TPSS run on dilithium cyanamide (Li2CN2) (space group I4/mmm), [100], [001] shear strain component = +1.8% finished: calculated smallest direct gap = 4.233 eV
SCAN run on Ga2Ge (space group I4/mcm) finished: density of states within about 0.2 eV of the Fermi level = 0.364 states/eV per atom
DFT-PBE run on Cl1 H1 Na2 (space group P4/mmm) (remark: doubtful: the cell and its end members may not have kept one structure) finished: energy of mixing from NaCl and NaH in the Fm-3m structure = 69.34 meV/atom
GW (G0W0@PBEsol) run on zinc-blende GaP (space group F-43m), at 0.5 GPa finished: calculated band gap = 2.04 eV; vs observed: GaP (zincblende, F-43m) at ambient pressure: band gap 2.2 eV (300 K)
DFT-PBEsol run on Ga1 H1 Si1 Sr1 (space group P3m1), (0001) in-plane biaxial strain of +1% finished: volume = 18.2 Å³ per atom; vs observed: unstrained Ga1 H1 Si1 Sr1 (P3m1): volume 19.00 Å³/atom (diffraction)
DFT-PBEsol run on L12 PdCu3, (001) in-plane biaxial strain of +1.6% finished: density = 10.03 g/cm³, mean distance to the nearest neighbour = 2.575 Å, shortest distance from Cu to its first shell of neighbours = 2.575 Å, longest distance from Cu to its first shell of neighbours = 2.625 Å, strain normal to the (001) plane = -2.286 %
GW (G0W0@PBE) run on CuAu-ordered Ga0.5Al0.5N (space group P-4m2), (001) in-plane biaxial strain of -1% finished: calculated smallest direct gap = 4.378 eV
PET-OMAD-S+D3(BJ) (machine-learned potential) run on ZnTe (space group F-43m) finished: volume = 27.0 Å³ per atom; vs observed: volume 28.22 Å³/atom (diffraction)
DFT-PBEsol run on As1 B2 N1 (space group P-4m2), (001) in-plane biaxial strain of -1% finished: elastic Debye temperature = 939.1 K
DFT-PBEsol run on N4 Nb1 Ti3 (space group Cmmm) finished: formation energy = -1.74 eV per atom
DFT-PBEsol run on metallic silver (Ag), (001) in-plane biaxial strain of +0.75% finished: density = 10.72 g/cm³, mean distance to the nearest neighbour = 2.860 Å, shortest distance from Ag to its first shell of neighbours = 2.860 Å, longest distance from Ag to its first shell of neighbours = 2.888 Å, strain normal to the (001) plane = -1.227 %; vs observed: unstrained Ag (Fm-3m): density 10.49 g/cm³ (at STP)
DFT-PBEsol run on Mg3Sb2 (space group C2/m) finished: volume = 25.8 Å³ per atom; vs observed: Mg3Sb2 (P-3m1): volume 26.18 Å³/atom (diffraction)
DFT-PBEsol run on columbium carbide (NbC) (space group Pm-3m) finished: volume = 13.6 Å³ per atom; vs observed: NbC (Fm-3m): volume 11.16 Å³/atom (diffraction)
WC run on K2Te (space group Fm-3m) finished: volume = 44.6 Å³ per atom; vs observed: volume 45.15 Å³/atom (diffraction)
GW (G0W0@PBEsol) run on Ga1 N3 Sc1 Y1 (space group P3m1) finished: calculated smallest direct gap = 2.638 eV
DFT-r2SCAN run on O3 S1 Sr4 (space group Pm-3m) finished: calculated band gap = 3.17 eV
DFT-PBEsol run on Ti2VCN2 (space group P3m1) finished: elastic constant C33 = 542.0 GPa, elastic constant C44 = 229.2 GPa, Drude plasma energy (mean over directions) = 5.225 eV, Drude plasma energy (in the basal plane) = 5.246 eV, Drude plasma energy (along c) = 5.183 eV, resistivity times mean free path, ρλ (mean over directions) = 9.093 10⁻¹⁶ Ω m²
DFT-PBEsol run on ordered KI0.75Cl0.25 (space group Pm-3m) finished: hole mass (harmonic mean over directions) = 1.036 m_e, shear modulus (Hill average) = 6.66 GPa, Young's modulus (Hill average) = 17.06 GPa, highest zone-centre vibration of the computed cell = 126.0 cm⁻¹, Poisson's ratio (Hill average) = 0.281, longitudinal speed of sound in a polycrystal = 2.733 km/s
DFT-PBEsol run on antifluorite sodium monoxide, at 7.5 GPa finished: Poisson's ratio (Hill average) = 0.287, longitudinal speed of sound in a polycrystal = 6.951 km/s, transverse speed of sound in a polycrystal = 3.796 km/s, elastic Debye temperature = 542.9 K
MEAM (force field) run on Li5 Mg3 (space group Cmmm) finished: volume = 20.0 Å³ per atom
DFT-PBEsol run on N2 Ta1 V1 (space group Pmm2), at the lattice parameters of TaNbN2 finished: density of states within about 0.2 eV of the Fermi level = 0.096 states/eV per atom
MACE-MPA-0 (machine-learned potential) run on aluminium arsenide (AlAs), (001) in-plane biaxial strain of -1.5% finished: volume = 23.1 Å³ per atom; vs observed: unstrained AlAs (F-43m): volume 22.67 Å³/atom (diffraction)
DFT-PBE run on C54-titanium disilicide, -0.75% uniaxial deformation along [010] finished: density of states within about 0.2 eV of the Fermi level = 0.371 states/eV per atom, energy relative to the unstrained cell = 0.831 meV/atom, uniaxial stress, positive in tension = -2.360 GPa
DFT-r2SCAN run on hexagonal titanium diboride, (0001) in-plane biaxial strain of -1.5% finished: phonon-limited resistivity at 300 K = 5.6 μΩ cm; vs observed: unstrained TiB2 (P6/mmm): resistivity 6.7 μΩ cm (single crystal, 298 K, 16.5 and 90 deg to growth axis)
PBE+rVV10L run on D022 niobium trialuminide finished: formation energy = -0.43 eV per atom
GW (G0W0@PBE) run on tetragonal platinous sulfide, at 16 GPa finished: calculated smallest direct gap = 0.614 eV; vs observed: PtS (tetragonal, B17, P42/mmc) at ambient pressure: optical gap 0.8 eV (polycrystal)
PET-OMAD-S (machine-learned potential) run on MgO (space group Fm-3m) finished: Poisson's ratio (Hill average) = 0.192, longitudinal speed of sound in a polycrystal = 9.657 km/s, transverse speed of sound in a polycrystal = 5.963 km/s, elastic Debye temperature = 928.4 K; vs observed: Poisson's ratio 0.18 (295 K, Voigt-Reuss-Hill average of measured elastic constants), longitudinal speed of sound 9.67 km/s (rock salt, 300 K, Hill average of single-crystal constants, ultrasonic pulse), transverse speed of sound 6.014 km/s (rock salt, 300 K, Hill average of single-crystal constants, ultrasonic pulse), Debye temperature 942 K (periclase)
MS2 run on half-Heusler niobium iron antimonide finished: calculated band gap = 0.74 eV; vs observed: band gap 0.41 eV (room-temperature FTIR reflectance)
DFT-HSE06 run on ordered Sn0.25Si0.75 (space group P-4m2), -1.6% uniaxial deformation along [100] finished: calculated band gap = 0.60 eV
PBEsol+D3 run on carobbiite (potassium fluoride), (001) in-plane biaxial strain of +1% finished: volume = 18.6 Å³ per atom; vs observed: unstrained KF (Fm-3m): volume 19.11 Å³/atom (diffraction)
DFT-PBEsol run on C2 Hf1 Mo1 V1 (space group R3m) finished: volume = 11.8 Å³ per atom
DFT (LDA) run on B1 rubidium hydride finished: shear modulus (Hill average) = 10.12 GPa, Young's modulus (Hill average) = 24.74 GPa, elastic constant C11 = 35.50 GPa, elastic constant C12 = 4.50 GPa, elastic constant C44 = 7.56 GPa